With LDA, we obtain for WSiC<sub>2</sub> in Pm a crystallographic density D<sub>x</sub> of 8.665 g/cc, an average nearest-neighbor distance ⟨d<sub>NN</sub>⟩ of 1.902 angstrom, a unit-cell edge length a of 5.613 angstrom, a length of lattice vector b of 3.097 angstrom, a lattice parameter c of 13.02 angstrom and a β (conventional cell) of 92.27 deg.
Calculations on rocksalt BaO in Fm-3m with r²SCAN yield a crystallographic density D<sub>x</sub> of 5.850 g/cc, an average nearest-neighbor distance ⟨d<sub>NN</sub>⟩ of 2.792 angstrom, a unit-cell edge length a of 5.584 angstrom and an average nearest-neighbor distance at the 6-coordinate O site of 2.792 angstrom. In experiments on it, the density is 6.09 g/cm³ (halite, calculated from molar volume) and a = 5.5 Å (fcc).
With PBE0@PBE, we obtain for elpasolite Cs<sub>2</sub>LiLaI<sub>6</sub> a calculated electronic band gap of 5.07 eV.
With GGA-PBE, we obtain for Sn<sub>2</sub>GeSiO<sub>8</sub> in I-4 a V/N of 10.4 A^3/atom.
Calculations on TaNb<sub>3</sub>P<sub>4</sub> in C2/m with PET-OMat-S (machine-learned potential) yield a V/N of 16.5 A^3/atom.
Calculations on cubic perovskite CsCaCl<sub>3</sub> in Pm-3m (-1.5% (110) biaxial strain) with PET-MAD-S 1.6+D3(BJ) (machine-learned potential) (remark: without LO-TO splitting) yield an ω<sub>max</sub>(Γ) of 312 cm^-1.
Calculations on PtPdSi<sub>2</sub> in Pmn2<sub>1</sub> (+3% uniaxial deformation along [010], cell otherwise fixed) with r²SCAN yield an average nearest-neighbor distance ⟨d<sub>NN</sub>⟩ of 2.441 angstrom, a d<sub>min</sub>(Si–first shell) of 2.433 angstrom and a longest Si bond length in the first coordination shell of 2.888 angstrom.
Calculations on Na<sub>9</sub>Ga<sub>4</sub> in Cmcm (at 3 GPa) with r²SCAN (remark: doubtful) yield a D(E) averaged from about 0.4 eV below to about 0.4 eV above E<sub>F</sub> of 0.348 states/eV per atom.
Calculations on wurtzite InN in P63mc with HSE yield a calculated electronic band gap of 0.73 eV. Experimentally, InN (P63mc) has a band gap of 0.7 eV (photoluminescence).
With PBE+D3(BJ), we obtain for wurtzite CdS a unit-cell edge length a of 4.136 angstrom, a lattice parameter c of 6.739 angstrom, a crystallographic density D<sub>x</sub> of 4.806 g/cc, an average nearest-neighbor distance ⟨d<sub>NN</sub>⟩ of 2.530 angstrom and a smallest separation between any cadmium atom and another atom of 2.530 angstrom. In the lab, it shows a = 5.83 Å and a density of 4.9 g/cm³ (greenockite, 298 K).
Calculations on B2 NiAl in Pm-3m (+1.6% biaxial strain in the (111) plane, other dimensions held) with GGA-PBE yield a lowest zone-center optical phonon frequency (negative if imaginary) of 270.2 cm^-1.
Calculations on Mg<sub>4</sub>Zn<sub>3</sub>O<sub>7</sub> in Imm2 (+1% (010) biaxial strain) with GGA-PBE (remark: doubtful) yield a hole effective mass m<sub>h</sub>* harmonically averaged over directions of 2.109 m_0.
Calculations on Au3 Co9 Ni1 Sm1 in Fmm2 with GGA-PBE yield a formation enthalpy of 0.03 eV atom⁻¹.
With r²SCAN, we obtain for MnFe<sub>2</sub>Pd in Pmmm (same cell size and shape as MnFe<sub>2</sub>Ni) a D(E) averaged from about 0.2 eV below to about 0.2 eV above E<sub>F</sub> of 0.621 states/eV per atom, a ⟨v<sub>F</sub>⟩ of 3.718 10⁵ m/s, a spin polarisation in the vicinity of the Fermi level of -46.49 % and a largest on-site spin moment of 3.346 Bohr magnetons.
With SevenNet-0 (machine-learned potential), we obtain for Zr<sub>2</sub>NS in P4/mmm a lowest zone-center optical phonon frequency (negative if imaginary) of -157.9 cm^-1.
With GFN1-xTB (tight binding), we obtain for rocksalt TiN (-1.5% axial strain in the [001] direction) (remark: without LO-TO splitting) an ω<sub>max</sub>(Γ) of 322 cm^-1.